(100) Ta₃WMo₂ surface in Cmmm, 9.2 Å slab; PBEsol; calculated band gap E_g 0.0 eV
4H-lead iodide, atomically thin sheet, 4-layer; rev-vdW-DF2; ionization potential 6.3 eV
Pt3Ni7 in C2/m; MEAM (force field) (remark: without LO-TO splitting); ω_max(Γ) 268 cm^-1
Zr3O in P6322; TM; mean density of states in a window of roughly ±0.4 eV centred on E_F 0.681 states/eV per atom
(001) Ti₅Ir₆Zn surface in Immm, 12.3 Å slab; optPBE-vdW; electron work function 4.7 eV
Sn2SO3 in R-3m; HSE06; mixing energy relative to SnS₂ and SnO₂ in the Fd3̄m structure -1.415 meV per atom
(100) NpOSe surface in P4/nmm, 5.7 Å slab; r2SCAN; ionization potential 4.8 eV
MgHfZrZn in P4mm, (110) surface, 10.9 Å film; PET-OMat-S (machine-learned potential); γ_surf 1.3 J/m2
(101̄0) Ba₆Pt₂Au surface in P3̄1m, 20.5 Å slab; HSE06 (remark: doubtful: it includes the strain energy of another functional's geometry); γ_surf 0.5 J/m2
SrTiO₃ (strontium titanate) in P2₁/m; PBEsol; average volume per atom 16 A^3/atom; vs measured: SrTiO3 (Pm-3m): volume 11.85 Å³/atom (diffraction)
Ir₂Co, slab model of the (110) surface, around 9 Å thick, {100} surface in the parent cubic setting; PBEsol; magnetization M 0.3 Bohr magnetons per atom
(100) perovskite cadmium metastannate surface, 5.6 Å slab; HSE06; ionization potential 7.0 eV
CrRh₅ in Cmmm; r2SCAN+rVV10; magnetization M 0.1 Bohr magnetons per atom
(010) Ca₅As₄P₄ surface in C2/m, 18.1 Å slab; HSE06; mean nearest-neighbour (NN) spacing 2.499 angstrom; film thickness (nucleus to nucleus) 16.20 angstrom; closest atom–atom distance 2.143 angstrom
(010) InSb₂Se surface in P1̄, 13.9 Å slab; MS-PBEl; ionization potential 4.8 eV
(112̄0) PbSnSSe surface in R3m, 6.3 Å slab; HSE06 (remark: doubtful: the cells may differ in a second way, such as a distortion that only some of them made, so their differences needn't come from the stated change); calculated direct gap E_g,dir 1.093 eV